Compound  Space group  System  Method  Remark  net spin moment [μB per atom]  lab value
Ca2FeO3  P-3m1  -  PBEsol+U  -  0.67  -
cubic Ir3Mn  Pm-3m, #221  -  r²SCAN  -  0.59  -
CoPt3  Pm-3m  +3.6% shear strain between [110] and [001]  HSE  -  0.80  unstrained Co0.25Pt0.75 (Pm-3m): saturation moment per atom 0.7 μB
orthorhombic MnCdTe2  Pmm2, #25  -  PBEsol+SOC  not the ground state  1.25  -
FeCuC5N6O  I4mm  +2.4% biaxial strain in the (001) plane, other dimensions held  r²SCAN  -  0.07  -
PtMn  P4/mmm  +1.6% uniaxial strain along [001], other dimensions held  HSE  -  0.00  -
orthorhombic Pt4CrV  Pmmm, #47  uniaxial strain ε = +3% along [010]  HSE  doubtful: the cells may be in different spin or electronic states, so their differences needn't come from the stated change  0.85  -
rhombohedral MoV2TaO6  R3, #146  under an applied pressure of 5 GPa  TASK  doubtful  0.30  -